First-principles data

CaH2Te2 [P-3m1, No. 164] | r2SCAN+rVV10 | cell volume per atom: 27.1 Å3/atom
SnTi3 [Pm-3m, No. 221] | AM05 | cell volume per atom: 17.4 Å3/atom
SnU [R-3m, No. 166] | r2SCAN | cell volume per atom: 23.9 Å3/atom
AlBa3FO4 [I4/mcm, No. 140] | PBEsol | cell volume per atom: 16.5 Å3/atom
Mo4Ru5Ag [C2/m] | PET-MAD-S 1.6 (machine-learned potential) | cell volume per atom: 14.7 Å3/atom
SSc2Te [R3m, No. 160] | r2SCAN | cell volume per atom: 21.2 Å3/atom
AlIn3Sn4 [Cmmm, No. 65] | r2SCAN | cell volume per atom: 25.8 Å3/atom
C11H17NO3 [P1, No. 1] | PET-MAD-S 1.6+D3(BJ) (machine-learned potential) (remark: doubtful: the cell isn't fully relaxed) | cell volume per atom: 8.5 Å3/atom [expt.: volume = 8.79 Å³/atom (150 K, diffraction)]